{"compound": "Ga1 In4 N2 Sb3", "space_group": "R3m", "method": "DFT-PBEsol", "density of states within about 0.2 eV of the Fermi level [states/eV per atom]": 0.208}
{"compound": "Cd1 Ir2 Sn2", "space_group": "P-3m1", "system": "biaxially strained by +3% in the (0001) plane", "method": "HISS", "density of states within about 0.2 eV of the Fermi level [states/eV per atom]": 0.340, "energy relative to the unstrained cell [meV/atom]": 26.10, "mean in-plane stress, positive in tension [GPa]": 6.897}
{"compound": "N2 Nb1 Ti1 Zr2", "space_group": "Amm2", "method": "DFT-HSE06", "density of states within about 0.2 eV of the Fermi level [states/eV per atom]": 0.337}
{"compound": "tetragonal Mn3Ga", "system": "ε_[001] = -2%, uniaxial", "method": "r2SCAN+rVV10", "density of states within about 0.2 eV of the Fermi level [states/eV per atom]": 0.522, "mean Fermi velocity [10⁵ m/s]": 3.338, "spin polarisation near the Fermi level [%]": -67.01, "largest spin moment on one atom [μB]": 3.680, "energy relative to the unstrained cell [meV/atom]": 2.099, "uniaxial stress, positive in tension [GPa]": -2.492, "experiment": "unstrained Mn3Ga (I4/mmm): ordered moment = 2 μB (powder, for Mn, neutron diffraction)"}
{"compound": "fluorite-type PtAl2", "system": "ε_[111] = +2.4%, uniaxial", "method": "rev-vdW-DF2", "density of states within about 0.2 eV of the Fermi level [states/eV per atom]": 0.404, "mean Fermi velocity [10⁵ m/s]": 9.654, "energy relative to the unstrained cell [meV/atom]": 3.902, "uniaxial stress, positive in tension [GPa]": 2.758}
{"compound": "In5PAsSb3", "space_group": "R3m", "method": "r2SCAN+D4", "density of states within about 0.2 eV of the Fermi level [states/eV per atom]": 0.038}
{"compound": "PdNi2AgSn2", "space_group": "Cmmm", "system": "+2.4% biaxial strain in the (100) plane, other dimensions held", "method": "HSE12s", "density of states within about 0.2 eV of the Fermi level [states/eV per atom]": 0.371, "energy relative to the unstrained cell [meV/atom]": 14.99, "mean in-plane stress, positive in tension [GPa]": 5.121}
{"compound": "C1 Nb1 Zr2", "space_group": "P-6m2", "method": "DFT-HSE06", "density of states within about 0.2 eV of the Fermi level [states/eV per atom]": 0.780}
{"compound": "Y2AsSe", "space_group": "Pmmn", "method": "DFT-HSE06", "density of states within about 0.2 eV of the Fermi level [states/eV per atom]": 0.223}
{"compound": "La1 Mg4 Zn3", "space_group": "P4/mmm", "method": "DFT (LDA)", "density of states within about 0.2 eV of the Fermi level [states/eV per atom]": 0.679}
{"compound": "S1 Sc4", "space_group": "R-3m", "method": "DFT (LDA)", "density of states within about 0.2 eV of the Fermi level [states/eV per atom]": 1.312}
{"compound": "TaAsP", "space_group": "P4/nmm", "method": "OFR2", "density of states within about 0.2 eV of the Fermi level [states/eV per atom]": 0.360}